Calculations on C20H14N2S6 (P21/c) (at 1.5 GPa) with PET-MAD-S 1.6+D3(BJ) (machine-learned potential) (remark: without LO-TO splitting) yield a top zone-centre optical mode of 3195 cm^-1.
Calculations on Cs2PoI6 (Fm-3m) (+4.5% biaxial strain in the (110) plane, other dimensions held) with PBEsol (remark: without LO-TO splitting) yield a top zone-centre optical mode of 138 cm^-1.
With PET-OMat-S (machine-learned potential), we obtain for FeAg$_{2}$CuO$_{4}$ (P2/m) (remark: doubtful: it relaxed to a cell whose proportions differ from the given one's by over 8%; without LO-TO splitting) a top zone-centre optical mode of 565 cm^-1.
Experiment gives HfSiO4 (I41/amd) a highest zone-centre phonon of 1018 cm⁻¹ (Raman spectroscopy). Calculations on HfSiO$_{4}$ (hafnium silicate) (Cmmm) with PBEsol (remark: without LO-TO splitting) yield a top zone-centre optical mode of 853 cm^-1.
Calculations on HfIrNi (Cmcm) with HSE06 (remark: without LO-TO splitting) yield a top zone-centre optical mode of 259 cm^-1.
With rev-vdW-DF2, we obtain for KInBiH (P3m1) (remark: without LO-TO splitting) a top zone-centre optical mode of 1310 cm^-1.
With PBEsol, we obtain for MgScSn$_{6}$ (P4/mmm) (remark: without LO-TO splitting) a top zone-centre optical mode of 164 cm^-1.
With PBEsol, we obtain for LaY$_{4}$ (I4/m) (remark: without LO-TO splitting) a top zone-centre optical mode of 129 cm^-1.